DFT results

[r2SCAN+rVV10] As2BaS4 [P2_1/c]: compression modulus = 29 GPa
[r2SCAN+rVV10] S4Y2Zn [Pnma]: ρ = 3.71 g/cm3, energy above the convex hull of competing phases = 27 meV atom⁻¹, cohesive energy per atom = 5.22 eV per atom
[r2SCAN+U+rVV10] CuO3Sr2 [Immm]: shear elastic modulus = 63 GPa, modulus of elasticity = 159 GPa
[DFT (r2SCAN)] Ga3Mg3Ni [C2/m]: net spin moment = 0.0 μ_B/atom
[DD-r2SCANH with spin-orbit coupling] Cu2GeS4Sr [P3_221]: DD-r2SCANH minimum direct gap minus fundamental gap = 0.10 eV
[r2SCAN+rVV10] LiCl [P63mc], (21-30) surface: E_surf = 0.3 J m⁻²
[HSEsol] Ag8Ga7LuMg16Te32 [I-42m]: bandgap calculated with spin–orbit coupling (SOC) = 1.91 eV, ρ = 4.90 g/cm3, energy above the convex hull of competing phases = 25 meV atom⁻¹
[r2SCAN+rVV10] As2Ga4GeSe [I-42m]: net spin moment = 0.0 μ_B/atom
[DFT (r2SCAN)] NbO5W [P-1]: formation energy per atom = -2.5 eV per atom
[r2SCAN+U] GeNi4O8Ti [Cm]: ρ = 5.54 g/cm3, energy above the convex hull of competing phases = 85 meV atom⁻¹
[DFT (LDA)] Sc4HfN5 [Immm]: compression modulus = 243 GPa
[HSE06+D3] Pb18PdTiO22 [I4]: average volume per atom = 18 Å3/atom
[DFT (r2SCAN)] NiRh2Ti [P4/mmm], ISPIN = 1: average volume per atom = 13 Å3/atom
[DD-r2SCANH with spin-orbit coupling] Al2O4Sr [P2_1]: calculated energy gap = 8.0 eV [experiment: band gap = 6.5 eV]
[DFT (r2SCAN)] O2ScSn [R-3m], (0001)-oriented surface: E_surf = 0.4 J m⁻²
[the study of adsorption in HSE06+D4 (starting from r2SCAN+rVV10's structures)] ordered GeTe0.75Se0.25 [P2/c], (010)-oriented surface (remark: at this coverage): S adsorption energy (HSE06+D4) = 0.42 eV, oxygen adsorption energy minus sulfur adsorption energy using HSE06 with the D4 dispersion correction = 1.131 eV